First-principles data

[r2SCAN] TaPt5 (space group C2/m, No. 12), (001) biaxial strain, ε = +1.5%: calculated band gap = 0.00 eV
[PBEsol] Rh3AsP (space group I2_12_12_1, No. 24), (100) biaxial strain, ε = +2.4%: cell volume per atom = 14.7 Å³ per atom
[HSE06+D3] gallium monosulfide (space group R-3m, No. 166): calculated band gap = 2.58 eV; vs experimental value: GaS (3-layer polytype, R-3m): band gap 2.55 eV (film, room-temperature photoluminescence)
[PET-OMat-S+D3(BJ) (machine-learned potential)] MgLu2O4 (space group Fd-3m, No. 227): frequency of the lowest Γ-point optical mode (negative values denote imaginary frequencies) = 54.18 cm-1, average lattice thermal conductivity at 300 K = 14.94 W m-1 K-1, isotopically pure lattice thermal conductivity κ_pure at 300 K, averaged over x, y and z = 14.97 W m-1 K-1
[HSE06] Sc4Zr2Cr2ON (space group I4/mmm, No. 139) (remark: doubtful): ΔHf = -0.98 eV/atom
[r2SCAN+D3(BJ)-ATM] ordered ZnS0.5Se0.5 (space group I-42d, No. 122): one-third of the trace of the high-frequency dielectric tensor = 5.914, zero-frequency electronic refractive index (directional average) = 2.432, refractive index difference ne − no = 0.003
[HSE12] LaAuInGe2 (space group I-4m2), on the lattice of LaAuAgGe2: calculated band gap = 0.00 eV
[PBEsol] CdZn5S3Te3 (space group P3m1, No. 156): Voigt–Reuss–Hill shear modulus = 22.74 GPa, Young's modulus E in the Hill approximation = 60.14 GPa, single-crystal elastic constant C11 = 85.62 GPa, single-crystal elastic constant C12 = 41.94 GPa, single-crystal elastic constant C13 = 34.90 GPa, single-crystal elastic constant C33 = 115.3 GPa
[r2SCAN+D3(BJ)-ATM] Ta5Cu (space group Cmmm, No. 65): ΔHf = 0.12 eV/atom
[HSEsol+SOC] Hf2ZrRh (space group P4/mmm, No. 123), +1.6% strain along [110], no Poisson relaxation: average DOS within approximately ±0.2 eV of the Fermi level = 0.695 states/eV per atom, average band velocity magnitude at EF = 4.080 10⁵ m/s, E(ε) − E(0) = 3.565 meV atom⁻¹, uniaxial stress (+ tensile, − compressive) = 3.595 GPa
[r2SCAN] Ga2InAsS3 (space group Cm, No. 8): ΔHf = -0.68 eV/atom
[DD-PBE0] BNbO4 (space group F-43m, No. 216): calculated band gap = 8.02 eV
[vdW-DF3-opt2] Sc2GeS (space group P63/mmc): average DOS within approximately ±0.2 eV of the Fermi level = 0.380 states/eV per atom
[PET-MAD-S 1.6 (machine-learned potential)] BaLa2SnO6 (space group R3), +1.5% uniaxial strain along [0001]: cell volume per atom = 17.0 Å³ per atom
[LDA] In2N (space group R-3m, No. 166) (remark: doubtful: it includes the strain energy of another functional's geometry): ΔHf = 0.12 eV/atom
[r2SCAN] HfGeO4 (space group I41/a), -1.2% biaxial strain in the (001) plane (remark: without LO-TO splitting): highest phonon wavenumber at q = 0 (without LO–TO splitting) = 820 cm-1
[PBEsol+D3] SrSnO3 (space group Cmcm), -0.8% uniaxial strain along [100]: cell volume per atom = 13.2 Å³ per atom; vs experimental value: unstrained SrSnO3 (Pnma): volume 13.07 Å³/atom (diffraction)
[HSE06] BaMgGe (space group P4/nmm): calculated band gap = 0.00 eV
[PBEsol] AcGaF6 (space group R-3m, No. 166), at a pressure of 4 GPa: calculated band gap = 6.25 eV
[r2SCAN] ordered AgSn0.5Ge0.5Br3 (space group R3, No. 146) (remark: doubtful: this method may have relaxed the cell to another structure than the given one): one-third of the trace of the high-frequency dielectric tensor = 4.312
[rev-vdW-DF2] GaPSiSe (space group P3m1, No. 156) (remark: without LO-TO splitting): highest phonon wavenumber at q = 0 (without LO–TO splitting) = 465 cm-1
[PBEsol] ordered GaP0.2As0.8 (space group I-4m2, No. 119): bulk elastic modulus = 72 GPa
[HSE06] YZrPtPd (space group F-43m, No. 216): calculated band gap = 0.00 eV
[r2SCAN] KCdSbBrCl5 (space group P1) (remark: doubtful): orientationally averaged effective hole mass (harmonic average) = 3.794 m0
[PBEsol] Ti4Zn (space group I4/mmm, No. 139) (remark: doubtful: it relaxed to a cell whose proportions differ from the given one's by over 8%): average DOS within approximately ±0.4 eV of the Fermi level = 1.220 states/eV per atom
[HSE06] orthorhombic platinum monosilicide, ε_[001] = -2%, uniaxial: calculated band gap = 0.00 eV; vs experimental value: unstrained PtSi (B31, Pnma): band gap 0 eV (a metal, no gap)
[HSE06] Sn5Ge3Si2 (space group Cm) (remark: doubtful: it includes the strain energy of another functional's geometry): ΔHf = 0.08 eV/atom
[HSE06+D3(BJ)] TiSnPtSe6 (space group P3m1, No. 156): frequency of the lowest Γ-point optical mode (negative values denote imaginary frequencies) = 26.93 cm-1
[r2SCAN+D4] CsSrBiBr6 (space group P312, No. 149), (11-20) biaxial strain, ε = +1.6%: one-third of the trace of the high-frequency dielectric tensor = 2.860, zero-frequency electronic refractive index (directional average) = 1.691
[mBEEF] YAu3P (space group P4mm, No. 99) (remark: doubtful: it relaxed to a cell whose proportions differ from the given one's by over 8%): cell volume per atom = 18.9 Å³ per atom
[HSE06] In4BiSb2Se (space group I-42m, No. 121), (100) biaxial strain, ε = +2%: cell volume per atom = 36.4 Å³ per atom
[r2SCAN] ZrHfCN (space group I-4m2, No. 119): phonon contribution to the basal-plane electrical resistivity at 300 K = 11.20 μΩ·cm, phonon-limited resistivity along the c axis at 300 K = 17.94 μΩ·cm, electron-phonon coupling constant λ = 0.423, electron MFP at 300 K = 9.905 nm